When TaAlB₄ (P6/mmm) is calculated with PBEsol, the formation energy from the elements is -0.40 eV/atom.
When Mg₂ZnS₃ (Cmc2₁) is calculated with r2SCAN, the formation energy from the elements is -1.42 eV/atom.
We ran HSEsol on NiV₁₅Si₈O₅₆ (R3) and found that its formation energy from the elements is -2.42 eV/atom.
Measurements on SiC (β, cubic, F-43m) find a formation enthalpy of -65.3 kJ/mol (298 K). When 10H-carborundum (P3m1) is calculated with r2SCAN, the formation energy from the elements is -0.30 eV/atom.
We ran r²SCAN+rVV10 on ScPtSn (P6̄2c) and found that its formation energy from the elements is -1.10 eV/atom.
We ran r2SCAN on YRhSn₂ (Cmcm) and found that its formation energy from the elements is -0.77 eV/atom.
We ran r2SCAN on Cu₂CoO₅ (C2/c) and found that its formation energy from the elements is -0.71 eV/atom.
When LiAg₇B₂₄O₄₀ (P1) is calculated with r²SCANh, the formation energy from the elements is -2.25 eV/atom.
When HfZr₄N₄ (I4/m) is calculated with r²SCAN+rVV10, the formation energy from the elements is -1.81 eV/atom.
We ran r2SCAN on LaRh₆Ge₄ (P6̄m2) and found that its formation energy from the elements is -0.79 eV/atom.
We ran r2SCAN on K₁₆Na₁₆(TeSO₂)(TeO₃)₁₅ (P1) and found that its formation energy from the elements is -1.57 eV/atom.
When MgGa₂SiAs₄ (I4̄2m) is calculated with r²SCAN+rVV10, the formation energy from the elements is -0.41 eV/atom.
When SrPt₃ZnB (P6/mmm) is calculated with r2SCAN, the formation energy from the elements is -0.81 eV/atom.
We ran r²SCAN+rVV10 on Ba₃RuO₆ (P2₁/c) and found that its formation energy from the elements is -2.32 eV/atom.
Experimentally, MoS2 (P63/mmc) has a formation enthalpy of -65.8 kcal/mol (298 K). When 3R-molybdenum(IV) sulfide is calculated with HSE06+D3, the formation energy from the elements is -0.97 eV/atom.
We ran r2SCAN on LaThN2 (R-3m) and found that its formation energy from the elements is -1.70 eV/atom.
When Ag2MnGeTe4 (I-4) is calculated with r2SCAN, the formation energy from the elements is -0.23 eV/atom.
When ordered MgIn₀.₂₅Ga₁.₇₅SnN₄ (I4̄) is calculated with r²SCANh, the formation energy from the elements is -0.50 eV/atom.
We ran LDA on ordered ZnTe₀.₂Se₀.₈ (I4̄) and found that its formation energy from the elements is -0.60 eV/atom.
When TiFeGe (P-62m) is calculated with r2SCAN, the formation energy from the elements is -0.50 eV/atom.
As measured, CuGaTe2 (I-42d) has a formation enthalpy of -168.2 kJ/mol. We ran HSEsol on chalcopyrite copper gallium ditelluride (I4̄2d) and found that its formation energy from the elements is -0.40 eV/atom.
When Fe₁₃Ti₇O₃₀ (P1) is calculated with r²SCAN+U, the formation energy from the elements is -2.30 eV/atom.
When BaCu₉Ge₄ (I4/mcm) is calculated with r2SCAN, the formation energy from the elements is -0.17 eV/atom.
Measurements on HfGa3 (I4/mmm) find a formation enthalpy of -169 kJ/mol (give or take 0.028, by direct synthesis calorimetry). We ran r2SCAN on D022 HfGa3 (I4/mmm) and found that its formation energy from the elements is -0.41 eV/atom.